Simulation summary

1. ErNbAl₄ (F4̄3m): HSE06 maximum spin magnetic moment on a single atom 3.060 μ_B
2. BaSrLaRuO₆ (R3), [112̄0] axis strained uniaxially by +1.5%: r2SCAN (remark: not the ground state) maximum spin magnetic moment on a single atom 1.824 μ_B, energy relative to the unstrained structure 1.248 meV/atom, uniaxial normal stress (compression negative) 1.786 GPa
3. Fr₂MnI₂Cl₄ (I4/mmm), +1% equibiaxial strain in (001), other strain components zero: optB88-vdW+U maximum spin magnetic moment on a single atom 3.815 μ_B
4. Rb₂MoOBr₅ (I4mm), lattice fixed to that of Cs₂MoOBr₅: mBEEF maximum spin magnetic moment on a single atom 0.924 μ_B
5. RbFeSe₂ (C2/c): mTASK maximum spin magnetic moment on a single atom 3.777 μ_B; vs lab value: ordered moment = 2.66 μB (for Fe, by neutron diffraction)
6. Fr₂MnCdBrCl₅ (Cm): LDA+U maximum spin magnetic moment on a single atom 4.602 μ_B
7. Mg2Mn3O8 (P63mc): HISS maximum spin magnetic moment on a single atom 2.741 μ_B
8. SrCu₃O₄ (Cmmm), [010] axis strained uniaxially by -0.5%: HSE06 (remark: doubtful) maximum spin magnetic moment on a single atom 0.650 μ_B
9. TiAuCl₆ (P1̄): HSE06+D3(BJ) maximum spin magnetic moment on a single atom 0.446 μ_B
10. Ba₂RuZnO₆ (Fm3̄m): HSE06 (remark: not the ground state) maximum spin magnetic moment on a single atom 1.139 μ_B
11. Ca₂NiN₂ (I4/mmm): PBEsol+SOC maximum spin magnetic moment on a single atom 0.921 μ_B, max. abs. orbital moment on a single atom 0.014 μ_B
12. Ca5VO6 (C2/m), -1% uniaxial strain along [010]: r²SCANh (remark: not the ground state) maximum spin magnetic moment on a single atom 2.451 μ_B, energy relative to the unstrained structure 0.843 meV/atom, uniaxial normal stress (compression negative) -2.087 GPa